DFT results

## tetragonal CuPtSc (I4mm)
DFT-r2SCAN results
lattice parameter a: 3.390 Å
unit cell dimension c: 8.354 Å
ρ: 10.50 g/cm3
⟨d_NN⟩: 2.733 Å
minimum atomic pair distance r_min: 2.725 Å

## monoclinic Si3Sn (Pm)
DFT-r2SCAN results
lattice parameter a: 7.036 Å
unit cell dimension b: 4.004 Å
unit cell dimension c: 9.924 Å

## monoclinic B2NbZr (C2), Ga incorporated on the B sublattice (Ga_B) (9-fold site), substituted fraction x = 1/14
DFT-r2SCAN results
lattice parameter a: 3.447 Å
unit cell dimension b: 9.203 Å
unit cell dimension c: 3.235 Å
doped-site bond distance d_avg, averaged over the 2 nearest neighbours: 2.131 Å
relative change in volume per atom: 2.975 %

## orthorhombic InRh2Y2 (Immm)
DFT-r2SCAN results
lattice parameter a: 4.395 Å
unit cell dimension b: 5.889 Å
unit cell dimension c: 8.214 Å
ρ: 7.786 g/cm3
⟨d_NN⟩: 2.777 Å
minimum atomic pair distance r_min: 2.666 Å

## trigonal Se3Sn2Sr (P-3m1), As incorporated on the Se sublattice (As_Se) (next to 6 Sn), substituted fraction x = 1/12
DFT-r2SCAN results
lattice parameter a: 4.310 Å
unit cell dimension c: 10.62 Å
doped-site bond distance d_avg, averaged over the 6 nearest neighbours: 2.941 Å
relative change in volume per atom: -1.300 %

## orthorhombic B3RhW3 (Cmcm)
DFT-r2SCAN results
lattice parameter a: 3.194 Å
unit cell dimension b: 8.633 Å
unit cell dimension c: 11.08 Å

## Sc2Se3 (R-3m), As substituting for Se (6-fold site), 1 in 21
r2SCAN+D3(BJ) results
lattice parameter a: 3.856 Å
unit cell dimension c: 27.66 Å
doped-site bond distance d_avg, averaged over the 6 nearest neighbours: 2.772 Å
relative change in volume per atom: -1.004 %

## KCN5O2 (Cc)
DFT-HSE06 results
lattice parameter a: 11.57 Å
unit cell dimension b: 5.212 Å
unit cell dimension c: 8.794 Å
ρ: 1.924 g/cm3
⟨d_NN⟩: 1.455 Å
β angle of the conventional unit cell: 94.75 °

## tetragonal Cu4Ni4Rh (I4/mmm)
DFT-PBEsol results
lattice parameter a: 7.551 Å
unit cell dimension c: 3.519 Å
ρ: 9.797 g/cm3
⟨d_NN⟩: 2.491 Å
minimum atomic pair distance r_min: 2.484 Å

## antiperovskite CCo3Sn
DFT-PBEsol results
lattice parameter a: 3.791 Å
experiment: a = 3.812 Å (298 K, powder X-ray diffraction)

## triclinic Ga5PbPdRu5 (P1), far configuration
DFT-r2SCAN results
lattice parameter a: 7.482 Å
unit cell dimension b: 7.469 Å
unit cell dimension c: 7.582 Å
minimum distance between the two lead atoms: 4.299 Å

## monoclinic Ba2Bi2O2Te3 (C2/m)
DFT-r2SCAN results
lattice parameter a: 14.70 Å
unit cell dimension b: 4.406 Å
unit cell dimension c: 10.09 Å
ρ: 6.634 g/cm3
⟨d_NN⟩: 2.569 Å
β angle of the conventional unit cell: 122.0 °

## NbTe4 (C2/c), Ge substituting for Nb, 1 in 6
DFT-PBEsol results
lattice parameter a: 9.206 Å
unit cell dimension b: 9.203 Å
unit cell dimension c: 6.872 Å
doped-site bond distance d_avg, averaged over the 8 nearest neighbours: 3.027 Å
relative change in volume per atom: 1.573 %

## tetragonal BaMg6Sn2 (P4/mmm)
DFT-r2SCAN results
lattice parameter a: 4.801 Å
unit cell dimension c: 10.39 Å

## tetragonal At6Rb2Te (I4/m)
DFT-r2SCAN results
lattice parameter a: 8.229 Å
unit cell dimension c: 12.74 Å

## tetragonal As4Co3La2Mn (P-4m2), Ge incorporated on the As sublattice (Ge_As) (site 2 of 3), substituted fraction x = 1/16
DFT-r2SCAN results
remark: not the ground state
lattice parameter a: 4.207 Å
unit cell dimension c: 9.943 Å
doped-site bond distance d_avg, averaged over the 4 nearest neighbours: 2.375 Å
relative change in volume per atom: 0.066 %

## trigonal Br2ClTl3 (P-3m1)
DFT-HSE06 results
lattice parameter a: 4.721 Å
unit cell dimension c: 11.56 Å
ρ: 6.013 g/cm3
⟨d_NN⟩: 3.323 Å
mean nearest-neighbour (NN) distance of thallium for a coordination number of 6: 3.339 Å

## rhombohedral CsLaSTe (R3m)
DFT-r2SCAN results
lattice parameter a: 4.529 Å
unit cell dimension c: 25.63 Å

## monoclinic PdPt5Te12 (C2/m)
r2SCAN+D3(BJ) results
lattice parameter a: 6.916 Å
unit cell dimension b: 11.98 Å
unit cell dimension c: 11.50 Å

## hexagonal palladium monotelluride
DFT-r2SCAN results
lattice parameter a: 4.184 Å
unit cell dimension c: 5.741 Å
ρ: 8.930 g/cm3
⟨d_NN⟩: 2.810 Å
minimum atomic pair distance r_min: 2.810 Å
experiment: a = 4.152, c = 5.672 Å (diffraction), density = 9.18 g/cm³ (kotulskite, nickeline type)

## orthorhombic Ru5Ta2V (Pbam)
DFT-r2SCAN results
lattice parameter a: 5.343 Å
unit cell dimension b: 10.34 Å
unit cell dimension c: 4.226 Å

## trigonal S7SeVW3 (P3m1)
r2SCAN+D3(BJ) results
lattice parameter a: 3.185 Å
unit cell dimension c: 24.74 Å

## cubic AlFeMnNb (F-43m)
DFT-PBEsol results
lattice parameter a: 5.886 Å
ρ: 7.513 g/cm3
⟨d_NN⟩: 2.549 Å
minimum atomic pair distance r_min: 2.549 Å

## Y4Ni2SnGe4 (P-1), As substituting for Ge (8-fold site), 1 in 12
DFT-r2SCAN results
lattice parameter a: 4.218 Å
unit cell dimension b: 7.130 Å
unit cell dimension c: 8.005 Å
doped-site bond distance d_avg, averaged over the 2 nearest neighbours: 2.486 Å
relative change in volume per atom: -0.017 %

## monoclinic Ga5In3N8 (Cm)
DFT-r2SCAN results
lattice parameter a: 10.77 Å
unit cell dimension b: 6.619 Å
unit cell dimension c: 5.763 Å

## monoclinic P3W2 (C2/m)
DFT-r2SCAN results
lattice parameter a: 12.72 Å
unit cell dimension b: 3.219 Å
unit cell dimension c: 9.254 Å
ρ: 9.833 g/cm3
⟨d_NN⟩: 2.385 Å
β angle of the conventional unit cell: 124.8 °

## tetragonal CoFe4Si (P4/mmm)
DFT-r2SCAN results
lattice parameter a: 2.916 Å
unit cell dimension c: 8.049 Å
ρ: 7.533 g/cm3
⟨d_NN⟩: 2.447 Å
minimum atomic pair distance r_min: 2.416 Å

## monoclinic BaCaSr2Te4 (P2/m)
DFT-r2SCAN results
lattice parameter a: 8.236 Å
unit cell dimension b: 4.755 Å
unit cell dimension c: 8.243 Å

## rhombohedral AsGa6Sb5 (R3), Si incorporated on the Ga sublattice (Si_Ga) (site 4 of 4), substituted fraction x = 1/12
DFT-r2SCAN results
lattice parameter a: 7.414 Å
unit cell dimension c: 21.01 Å
doped-site bond distance d_avg, averaged over the 4 nearest neighbours: 2.607 Å
relative change in volume per atom: 0.191 %

## Hf4CuP (P4/mcc)
DFT-r2SCAN results
lattice parameter a: 6.430 Å
unit cell dimension c: 5.243 Å
ρ: 12.38 g/cm3
⟨d_NN⟩: 2.700 Å
minimum atomic pair distance r_min: 2.622 Å

## ordered chalcopyrite zinc tin diphosphide, Ru incorporated on the Zn sublattice (Ru_Zn), substituted fraction x = 1/8
DFT-r2SCAN results
lattice parameter a: 5.668 Å
unit cell dimension c: 11.21 Å
doped-site bond distance d_avg, averaged over the 4 nearest neighbours: 2.246 Å
relative change in volume per atom: -0.252 %

## orthorhombic HgSe (mercury(II) selenide) (Cmc21)
DFT-r2SCAN results
lattice parameter a: 4.375 Å
unit cell dimension b: 7.567 Å
unit cell dimension c: 7.150 Å
ρ: 7.845 g/cm3
⟨d_NN⟩: 2.675 Å
mean nearest-neighbour (NN) distance of mercury for a coordination number of 4: 2.679 Å
experiment: HgSe (sphalerite, F-43m): density = 8.25 g/cm³